crystal & symmetry & case & measured & functional & remark & result \\
\hline
Ga₂CuTe₄ & I-42m & started as I-42m & - & r2SCAN & - & elastic modulus C33 50.75 GPa; elastic modulus C44 23.22 GPa; structural energy difference relative to the Fmm2 form -0.85 meV/atom; Poisson's ratio (Hill) 0.294; longitudinal sound speed in the polycrystalline material 3.172 km s⁻¹; transverse sound velocity vt of the polycrystalline aggregate 1.713 km s⁻¹ \\
LaTaN2O & Fmmm & -3% uniaxial strain along [100] & unstrained LaTaN2O (phase not stated): optical gap 2.0 eV (powder, diffuse reflectance onset) & HSE06 & - & calculated bandgap energy 1.62 eV \\
CuCoY₂ & P4/mmm & - & - & PBEsol & not the ground state & incompressibility 83 GPa \\
Sn₂Ga₃PdZn₃ & P-62m & - & - & PBEsol & doubtful & electronic density of states near the Fermi level (within about 0.2 eV) 0.376 states/eV per atom \\
Bi6S2Te7 & C2/m & -4.5% biaxial strain in the (100) plane & - & GFN1-xTB (tight binding) & - & strain energy 5.469 meV/atom; ⟨σ∥⟩ (tension positive) 0.025 GPa \\
MoIrNi & P21/m & - & - & vdW-DF-C09 & - & formation enthalpy -0.25 eV/atom \\
Co₂PdRu₂Mn & P4mm & on the lattice of MnFe2PdCo2 & - & rVV10 & - & magnetic moment 1.09 μB per atom \\
AgPt₅ & P4/mmm & - & - & rSCAN & - & electronic density of states near the Fermi level (within about 0.2 eV) 1.353 states/eV per atom \\
GaAg₅As & P4/mmm & - & - & r2SCAN & - & density ρ 8.798 g/cm3; average nearest-neighbor distance ⟨dNN⟩ 2.736 angstrom; a 4.329 angstrom; unit cell dimension c 6.889 angstrom; average Ag-site bond length (first coordination sphere) 2.903 angstrom \\
orthorhombic-I zirconium oxide & Pbca & +1.6% biaxial strain in the (001) plane & unstrained ZrO2 (phase not stated): band gap 5.8 eV (indirect) & evGW0@PBEsol & - & calculated bandgap energy 5.35 eV \\
Cu₂KRb₃Sb₂ & Pm & - & - & PET-MAD-S 1.6+D3(BJ) (machine-learned potential) & doubtful: it relaxed to a cell whose proportions differ from the given one's by over 8% & Hill-averaged shear modulus GH 7.01 GPa; E_Hill 18.75 GPa; Poisson's ratio (Hill) 0.338; longitudinal sound speed in the polycrystalline material 2.645 km s⁻¹; transverse sound velocity vt of the polycrystalline aggregate 1.309 km s⁻¹; Debye temperature from elastic constants 135.3 K \\
dicadmium stannate & Pbam & - & - & r2SCAN+rVV10 & doubtful: it includes the strain energy of another functional's geometry & formation enthalpy -1.66 eV/atom \\
HgCsBr₃ & Pm-3m & - & HgCsBr3 (trigonal noncentrosymmetric, P32): band gap 3.0 eV (powder, UV-vis diffuse reflectance) & optB88-vdW & - & calculated bandgap energy 0.00 eV \\
CdZn5Se4Te2 & P31m & - & - & SevenNet-l3i5 (machine-learned potential) & - & elastic modulus C44 15.39 GPa; Poisson's ratio (Hill) 0.337; longitudinal sound speed in the polycrystalline material 3.757 km s⁻¹; transverse sound velocity vt of the polycrystalline aggregate 1.864 km s⁻¹; Debye temperature from elastic constants 208.6 K \\
PbNi₅Si & P4/mmm & on the lattice of Ni5GeSi & - & r2SCAN+rVV10 & - & electronic density of states near the Fermi level (within about 0.2 eV) 0.196 states/eV per atom \\
In2STe2 & R-3m & - & - & r2SCAN & doubtful: it includes the strain energy of another functional's geometry & formation enthalpy -0.41 eV/atom \\